Computed values

Crystal	Space group	System	Method	Volume [Å³/atom]	experiment
bcc elemental silver	-	at 7.5 GPa	DFT (LDA)	15	Ag (Fm-3m) at ambient pressure: volume = 17.06 Å³/atom (diffraction)
monoclinic C₁₈H₈N₄O₂	C2/m, no. 12	under uniaxial strain of -2% in the [100] direction	rVV10	10	unstrained C18H8N4O2 (C2/m): volume = 10.04 Å³/atom (296 K, diffraction)